Simulation summary

formula  space group  case  experimental value  functional  remark  result
Ti5Mn4Cu  P4/mmm  (101) surface, 11.6 Å film  -  PBEsol  -  surface energy 2.59 J/m2
Ti2PdZn  I4/mmm, No. 139  -  -  PET-MAD-S 1.6 (machine-learned potential)  -  formation energy -0.38 eV/atom
In6P4AsSb  P3m1, No. 156  neutral In vacancy (site 1 of 6), 36-atom cell  -  r²SCAN  doubtful: the moment doesn't fit the electron count, so bands are partly filled on this k-mesh  net spin moment of the cell 2.542 μB; largest spin moment on one atom 0.394 μB
hcp iron  -  substitutional Mo atom, 1 in 36  -  r²SCAN  doubtful  density of states within about 0.4 eV of the Fermi level 0.987 states/eV per atom; spin polarisation near the Fermi level -64.81 %; net spin moment of the cell 94.28 μB; largest spin moment on one atom 2.888 μB
Ag8Al  I4/mmm, No. 139  -  -  r2SCAN+D4  -  theoretical band gap 0.00 eV
MgCu2SnTe4  P-42m  neutral Cu vacancy, 32-atom cell  -  HSE06  -  density of states within about 0.4 eV of the Fermi level 0.324 states/eV per atom
SrMoF6(110) surface  I4/m, No. 87  13.0 Å film  -  AM05  -  work function 4.31 eV
Ti4AlGeC2  P-6m2  As substituting for Ge, 1 in 4  -  r²SCAN  -  substitution energy -0.27 eV
ordered Ba2SeI0.5Br0.5  P2/m, No. 10  neutral H interstitial, 32-atom cell  -  r²SCAN  -  density of states within about 0.4 eV of the Fermi level 0.421 states/eV per atom
Hf2Ni2AlSb  I-42d  -  -  PBEsol  -  formation energy -0.67 eV/atom
CaCuBi(10-10) surface  P-62m, No. 189  6.2 Å film  -  r²SCAN  doubtful  density of states within about 0.2 eV of the Fermi level 0.038 states/eV per atom
Pd2Au3AgIn3  P-62m  neutral In-on-Au antisite, 27-atom cell, from the pure elements  -  PET-OMat-S (machine-learned potential)  -  formation energy 0.01 eV
MgTiZn2  Fm-3m  (110) surface, 11.1 Å film  -  PBEsol  -  theoretical band gap 0.00 eV
TaWMo2Se8  Cm, No. 8  -  -  HSE06+D3(BJ)  -  density of states within about 0.4 eV of the Fermi level 0.221 states/eV per atom
Ca2H3Br(11-20) surface  P-3m1, No. 164  11.6 Å film  -  HSE06  -  electron affinity 0.99 eV
ordered MoSSe0.5Te0.5  Pm, No. 6  freestanding sheet, 4 layers  -  TASK  doubtful  work function 3.52 eV
Sc7Ga5Ge6O30  P1, No. 1  -  -  PBEsol  -  transverse speed of sound in a polycrystal 3.638 km/s; elastic Debye temperature 530.5 K
Ca3Ga5  P2_1/m, No. 11  neutral Ca vacancy (next to 6 Ca and 9 Ga), 32-atom cell  -  r²SCAN  -  mean outward shift of the defect site's first shell of neighbours -0.030 Å; largest shift of a host atom 0.199 Å
ordered Ba0.75Sr0.25O  Cmmm, No. 65  -  -  LDA  -  formation energy -2.94 eV/atom
Pt2B  P63/mmc  Br substituting for B, 1 in 8  -  PET-MAD-S 1.6 (machine-learned potential)  -  substitution energy 4.76 eV
Ti3Sb(101) surface  I4/mcm, No. 140  9.3 Å film  -  r²SCAN  -  surface energy 1.55 J/m2
CoNi2  -  film, in (001) orientation,, about 10 Å thick  -  r²SCAN  -  density of states within about 0.2 eV of the Fermi level 0.943 states/eV per atom; largest spin moment on one atom 2.114 μB
ordered Hf0.5Ti0.5Br3  P-31m, No. 162  -  -  HSE06+D3(BJ)  doubtful  largest spin moment on one atom 1.152 μB
HfTa2Si2  P4/mbm, No. 127  neutral Hf vacancy, 30-atom cell  -  r2SCAN+SOC  -  density of states within about 0.4 eV of the Fermi level 0.314 states/eV per atom
Sr2GeN2  Cmce, No. 64  -  Sr2GeN2 (P42/mbc): volume 18.74 Å³/atom (diffraction)  r²SCAN  -  volume 18.8 Å³/atom
Ag3TaSe2Te2  Cmm2, No. 35  -  -  HSE06  -  theoretical widest gap near the Fermi level 1.961 eV; theoretical gap between filled and empty levels 1.961 eV
Zr2BiO2(101) surface  I4/mmm, No. 139  7.1 Å film  -  r²SCAN  -  electron affinity 2.46 eV
Pb2SnS3(001) surface  Immm, No. 71  6.2 Å film  -  r²SCAN  -  mean distance to the nearest neighbour 2.848 Å; distance between the film's outermost nuclei 4.022 Å; shortest distance between two atoms 2.793 Å
B1 zirconium carbide  -  Gd substituting for Zr, 1 in 16  -  LDA+U+SOC  -  density of states within about 0.4 eV of the Fermi level 0.172 states/eV per atom; net spin moment of the cell 6.951 μB; largest spin moment on one atom 6.823 μB; largest orbital moment on one atom, in size 0.006 μB
BaAg2Sn2  I4/mmm, No. 139  La substituting for Ba, 1 in 5  -  vdW-DF3-opt2  -  density of states within about 0.4 eV of the Fermi level 0.379 states/eV per atom
Pt6ZnSb  P4/mmm  neutral Pt vacancy (next to 8 Pt and 4 Zn), 32-atom cell, from the pure elements  -  SOGGA  doubtful: it includes the strain energy of another functional's geometry  formation energy 2.05 eV
Au2AsPO8  P-4, No. 81  -  -  PBEsol  -  hole mass (harmonic mean over directions) 2.856 m_e; shear modulus (Hill average) 37.81 GPa; Young's modulus (Hill average) 92.53 GPa; highest zone-centre vibration of the computed cell 989.0 cm⁻¹; energy of mixing from AuAsO4 and AuPO4 in the I-4 structure 7.153 meV/atom; Poisson's ratio (Hill average) 0.224